Q: What does r2SCAN+rVV10 give for CsCmSe2 (R-3m)?
A: The formation energy is -1.94 eV/atom.

Task: estimate the r²SCAN result for intermetallic BaYAu2 (P4/mmm).
Answer: width of hyperbolic range 0.00 eV and mean interband ε2 from 800 to 2500 nm 25

Task: estimate the r²SCAN result for Sc3Pt4Si4 (scandium platinum silicide) (Immm).
Answer: nearest neighbours (Pt–Si) 2.37 Å and nearest neighbours (Sc–Si) 2.82 Å

Q: What does r2SCAN+rVV10 give for BaMgRuP (barium magnesium ruthenium phosphide) (P4/nmm)?
A: The mean Bader charge (Ba) is 1.19 e, the mean Bader charge (Mg) is -0.33 e, the mean Bader charge (Ru) is -0.16 e and the mean Bader charge (P) is -0.70 e.

Task: estimate the r²SCAN result for intermetallic Pt5Ag7 (Pm).
Answer: formation energy -0.04 eV/atom

Task: estimate the r²SCAN result for intermetallic LaRh2IrGa4 (R-3m).
Answer: interband ε2 (3 eV) 11 and interband ε2 (5 eV) 7.5

Task: estimate the r2SCAN+rVV10 result for C8H18O12U (P-1).
Answer: volume 9.2 Å³/atom
In the lab, C8H18O12U (P-1) shows a volume of 10.12 Å³/atom (293 K, diffraction).

Q: What does r²SCAN give for Ag3YP2S8 (C2/c)?
A: The mean Bader basin volume (Ag) is 20.3 Å³, the mean Bader basin volume (Y) is 14.6 Å³, the mean Bader basin volume (P) is 10.2 Å³ and the mean Bader basin volume (S) is 27.0 Å³.

Task: estimate the r²SCAN result for Y4IrSi3 (yttrium iridium silicide) (Pmm2).
Answer: states at Fermi level with spin-orbit coupling 0.60 per eV per atom and cohesive energy with spin-orbit coupling 5.48 eV/atom

Task: estimate the r²SCAN result for intermetallic TiTaMnRu (F-43m).
Answer: interband ε2 (3 eV) 30 and interband ε2 (5 eV) 21

Q: What does r²SCAN give for intermetallic BaYPt2 (P4/mmm)?
A: The interband ε2 (3 eV) is 12 and the interband ε2 (5 eV) is 7.9.

Task: estimate the r²SCAN result for KGeH2 (P1).
Answer: volume 19.7 Å³/atom

Q: What does r2SCAN + SOC give for intermetallic Sc12Co6Al (Im-3)?
A: The orbital moments (spins along a, Sc) is -0.003 μB and the orbital moments (spins along a, Co) is 0.033 μB.

Task: estimate the r2SCAN+rVV10 result for AuScTe2 (gold scandium telluride) (P2_1/c).
Answer: electron mass (along c) 0.58 m_e, electron mass (along b) 0.91 m_e and electron mass (normal to the bc plane) 20 m_e

Q: What does r²SCAN give for MnPd5P (P4/mmm)?
A: The shear modulus is 63.4 GPa, the Young's modulus is 169 GPa, the Poisson ratio is 0.33, the density is 9.83 g/cm³, the hydrostatic bulk modulus is 170 GPa and the universal anisotropy index is 0.56.

Task: estimate the r2SCAN+rVV10 result for C4H8Cl3NO (Cc).
Answer: mean Bader basin volume (C) 8.2 Å³, mean Bader basin volume (H) 6.4 Å³, mean Bader basin volume (O) 17.5 Å³, mean Bader basin volume (N) 11.2 Å³ and mean Bader basin volume (Cl) 29.5 Å³

Q: What does r2SCAN shifted to the HSE06 gap give for BaAg2PbF8 (barium silver lead fluoride) (I-4)?
A: The calculated onset above band gap is 0.10 eV, the onset of direct absorption at 10 per μm is 2.79 eV, the direct absorption at 589 nm is 1.1 per μm and the efficiency of an ideal solar cell 0.5 μm thick by direct absorption is 19.5 %.

Task: estimate the r²SCAN result for Na10SrSi12 (sodium strontium silicide) (I-43m).
Answer: volume 23.2 Å³/atom

Task: estimate the r²SCAN result for La8S (lanthanum sulfide) (P-62m).
Answer: formation energy -0.46 eV/atom

Task: estimate the r²SCAN result for Ti4GeAsN2 (P-6m2).
Answer: unscreened plasma energy of free electrons 4.13 eV, least unscreened plasma energy over polarisations 2.76 eV, lowest plasmon 16.46 eV, sunlight absorbed by an opaque piece 41 %, daylight through a 10 nm film 22 % and width of hyperbolic range 0.00 eV

Task: estimate the r2SCAN + SOC result for C19H14N2O3 (P-1).
Answer: valence spin splitting 0.00 meV, valence spin splitting coefficient α 0.00 eV Å, conduction spin splitting 0.00 meV and conduction spin splitting coefficient α 0.00 eV Å

Task: estimate the r²SCAN result for intermetallic Sc2MgAl (P4/mmm).
Answer: mean Bader charge (Sc) 1.17 e and mean Bader charge (Al) -2.62 e

Q: What does r²SCAN give for Ti2In2C (titanium indium carbide) (R-3m)?
A: The unscreened plasma energy of free electrons is 4.45 eV, the least unscreened plasma energy over polarisations is 2.17 eV, the lowest plasmon is 13.06 eV, the sunlight absorbed by an opaque piece is 43 %, the daylight through a 10 nm film is 20 % and the width of hyperbolic range is 0.00 eV.

Q: What does r2SCAN+rVV10 give for TeBrO3F5 (P2_1/c)?
A: The volume is 14.5 Å³/atom.